DFT results

ordered GaTe0.5Se0.5 (P-6m2, no. 187) by SCAN → hole effective mass (harmonic mean over directions) 0.119 m_e
Co1 Ga5 In5 La2 (I-4m2, no. 119) by PET-OMat-S (machine-learned potential) → V/N 23.9 Å3/atom
barium aluminum tantalate (P4/mmm, no. 123) by DFT (PBEsol) → unit-cell edge length a 4.001 angstrom, c 8.014 angstrom, mass density 7.487 g/cc, avg. NN distance rNN 2.133 angstrom, shortest Al–neighbor distance in the first coordination shell 2.001 angstrom, first-shell Al bond distance (max.) 2.032 angstrom
willemite-II trisilicon tetranitride (I-43d, no. 220) by PET-OMAD-S (machine-learned potential) → V/N 9.6 Å3/atom; vs lab value: Si3N4 (P63/m): volume = 10.39 Å³/atom (150 K, diffraction)
clinopyroxene MgGeO3 (C2/c), at 4.5 GPa by DFT (PBE) → hole effective mass (harmonic mean over directions) 2.038 m_e
ordered Sn0.25Si0.25Ge0.5 (I-42d, no. 122), +3% isotropic strain within the (001) plane by DFT (PBEsol) → strain-induced change in total energy 14.16 meV/atom, avg. in-plane stress (+ = tension) 3.002 GPa
bismuth(III) oxybromide (Pnma, no. 62), +2.25% isotropic strain within the (001) plane by DFT (r2SCAN) → unit-cell edge length a 7.566 angstrom, lattice parameter b 4.001 angstrom, c 9.186 angstrom, mass density 7.282 g/cc, avg. NN distance rNN 2.451 angstrom, shortest Bi–neighbor distance in the first coordination shell 2.141 angstrom; vs lab value: unstrained BiOBr (tetragonal, P4/nmm): density = 8.08 g/cm³ (298 K)
ordered Hf0.25Zr0.75O2 (P-4m2, no. 115), +0.75% isotropic strain within the (100) plane by GW (G₀W₀@PBEsol) → calculated minimum direct band gap 5.764 eV
4H-Ge (P63/mmc) by DFT (PBE) → unit-cell edge length a 4.068 angstrom, c 13.31 angstrom, mass density 5.056 g/cc, avg. NN distance rNN 2.488 angstrom; vs lab value: a = 3.99, c = 13.107 Å (4-layer polytype, powder X-ray diffraction refinement); Ge (diamond, Fd-3m): density = 5.32 g/cm³ (298 K)
zirconium orthogermanate (P21, no. 4) by DFT (PBE) (remark: doubtful) → hole effective mass (harmonic mean over directions) 2.451 m_e
alpha-tungstia (P4/nmm, no. 129) by DFT (PBEsol) → modulus of rigidity (Hill average) 99.99 GPa, modulus of elasticity (Hill average) 254.6 GPa, elastic stiffness constant C11 351.3 GPa, elastic stiffness constant C12 207.4 GPa, elastic stiffness constant C13 100.0 GPa
ordered Ge0.5Si0.5O2 (I41md, no. 109), uniaxial strain ε = +0.5% along [110] by DFT (PBEsol) → V/N 8.6 Å3/atom